We ran r²SCAN on In3Al3N5As (Cm, monoclinic) and found that its volume per atom is 14.6 A^3/atom. When ZrPt8 (I4/mmm) is calculated with EAM (force field), the volume per atom is 16.0 A^3/atom. When ScMnGe (I4/mmm, tetragonal) is calculated with PET-OMat-S (machine-learned potential), the volume per atom is 16.8 A^3/atom. When SbTaO4 (Cmc21, orthorhombic) is calculated with MACE-MPA-0 (machine-learned potential), the volume per atom is 14.4 A^3/atom. Measurements on SbTaO4 (Pnna) find a volume of 13.37 Å³/atom (diffraction). We ran r²SCAN on Ba4Ti4P7N (I-42m, tetragonal) and found that its volume per atom is 24.3 A^3/atom. When ordered BaSn0.5Si0.5S3 (C2, monoclinic) is calculated with PBEsol, the volume per atom is 26.1 A^3/atom. We ran LDA on TiZr2TaSe8 (P2/m, monoclinic) and found that its volume per atom is 22.0 A^3/atom. When MnCo8 (I4/mmm, tetragonal) is calculated with PBEsol, the volume per atom is 10.6 A^3/atom. We ran HSE06 on Hf4NbMoC6 (Amm2, orthorhombic) and found that its volume per atom is 11.7 A^3/atom. When Ag3O (P-31m, trigonal) is calculated with HSE06, the volume per atom is 15.5 A^3/atom. Experiment gives it a volume of 15.16 Å³/atom (diffraction). We ran rVV10 on Al3B5N5P3 (Cm) and found that its volume per atom is 11.2 A^3/atom. We ran r²SCAN on Zr4AsSe2S3 (C2/m, monoclinic) and found that its volume per atom is 22.1 A^3/atom. We ran PBEsol on K2NiF4-type Ca2GeO4 (remark: doubtful: it relaxed to a cell whose proportions differ from the given one's by over 8%) and found that its volume per atom is 11.6 A^3/atom. In experiments on Ca2GeO4 (Pnma), the volume is 14.46 Å³/atom (295 K, diffraction). When Sc3As2Se (C2/c, monoclinic) is calculated with PBEsol, the volume per atom is 19.8 A^3/atom. When Y6Pb3GeSi4 (P1) is calculated with r²SCAN, the volume per atom is 24.0 A^3/atom. We ran r²SCAN on NaLiSeO4 (I-4, tetragonal) and found that its volume per atom is 14.7 A^3/atom.